Ni4AuAl3 (P4/mmm) / r2SCAN meta-GGA / atomic volume: 12.3 Å^3/atom
YTi2Ir2 (I4/mmm) / r2SCAN meta-GGA / atomic volume: 19.2 Å^3/atom
Ba3Sb2S7 (P1) / r²SCAN+rVV10 / atomic volume: 30.8 Å^3/atom
4H-strontium manganite (P6$_{3}$/mmc) / r2SCAN meta-GGA / atomic volume: 11.6 Å^3/atom; vs experiment: volume = 11.64 Å³/atom (diffraction)
AgHg2InSe4 (Cm) / r2SCAN meta-GGA / atomic volume: 28.8 Å^3/atom
1T-ZrTe2 (P-3m1) / r2SCAN meta-GGA / atomic volume: 32.6 Å^3/atom
calcium orthogermanate (Fd-3m) / HSE06 hybrid DFT / atomic volume: 12.9 Å^3/atom; vs experiment: Ca2GeO4 (Pnma): volume = 14.46 Å³/atom (295 K, diffraction)
LuNi$_{2}$Si$_{2}$ (I4/mmm) / r2SCAN meta-GGA / atomic volume: 14.2 Å^3/atom
Nd$_{2}$As$_{4}$O$_{9}$ (P-1) / r2SCAN meta-GGA / atomic volume: 15.9 Å^3/atom
B35 iron germanide / r2SCAN meta-GGA / atomic volume: 14.7 Å^3/atom; vs experiment: FeGe (P213): volume = 12.89 Å³/atom (diffraction)
P$_{4}$Se$_{3}$S$_{3}$ (Pmc2$_{1}$) / r²SCAN+rVV10 / atomic volume: 21.7 Å^3/atom
Tl$_{3}$GeTe$_{3}$ (P-1) / r²SCAN+rVV10 / atomic volume: 33.8 Å^3/atom
Cs2NiAs2 (Cmcm) / r2SCAN meta-GGA / atomic volume: 32.4 Å^3/atom
Ba$_{4}$Sr$_{2}$B$_{36}$NH (Cm), no spin / r2SCAN meta-GGA / atomic volume: 10.8 Å^3/atom
Ag$_{8}$AlAs$_{7}$Se$_{16}$ (P-1) / r²SCANh / atomic volume: 22.3 Å^3/atom
La$_{17}$MnSn$_{6}$O$_{36}$ (P1) / HSEsol / atomic volume: 16.7 Å^3/atom
NaLa$_{2}$Rh$_{3}$PdGe$_{3}$ (P-4m2) / r2SCAN meta-GGA / atomic volume: 19.1 Å^3/atom
Sr$_{15}$Cu$_{8}$CdO$_{24}$ (C2) / HSE06 hybrid DFT / atomic volume: 14.3 Å^3/atom
Y3PdSn3 (C2/m) / r2SCAN meta-GGA / atomic volume: 25.3 Å^3/atom
Ta$_{3}$S$_{2}$ (I4/mmm), no spin / r²SCAN+D4 / atomic volume: 17.6 Å^3/atom; vs experiment: Ta3S2 (Aem2): volume = 18.05 Å³/atom (diffraction)
Ru$_{2}$VIn (Fm-3m) / HSE06 hybrid DFT / atomic volume: 14.6 Å^3/atom
HgIn$_{2}$Se$_{3}$ (Pmma) / r²SCAN+rVV10 / atomic volume: 31.1 Å^3/atom
itsiite (Ba$_{2}$CaSi$_{4}$B$_{2}$O$_{14}$) / PBE0 / atomic volume: 13.4 Å^3/atom; vs experiment: volume = 13.43 Å³/atom (diffraction)
Tl$_{3}$HgBr$_{5}$ (I4/mcm) / HSEsol / atomic volume: 31.7 Å^3/atom
hexagonal delafossite YCuO$_{2}$ / HSE06 hybrid DFT / atomic volume: 15.3 Å^3/atom
La$_{2}$ZnO$_{2}$ (I4/mmm) / r2SCAN meta-GGA / atomic volume: 21.9 Å^3/atom
La$_{7}$Pd$_{3}$ (P6$_{3}$mc) / r2SCAN meta-GGA / atomic volume: 30.8 Å^3/atom
10H-silicon carbide (P3m1) / HSE06 hybrid DFT / atomic volume: 10.3 Å^3/atom; vs experiment: volume = 10.34 Å³/atom (diffraction)
ZrNb2N (P4/nmm) / r2SCAN meta-GGA / atomic volume: 15.4 Å^3/atom
La$_{3}$U$_{2}$O$_{10}$ (Cm) / r²SCAN+U / atomic volume: 14.2 Å^3/atom
RuRh2 (I4/mmm) / r2SCAN meta-GGA / atomic volume: 13.7 Å^3/atom
Ba$_{6}$SrZr(BO$_{3}$)$_{6}$ (R-3) / r²SCAN+rVV10 / atomic volume: 14.4 Å^3/atom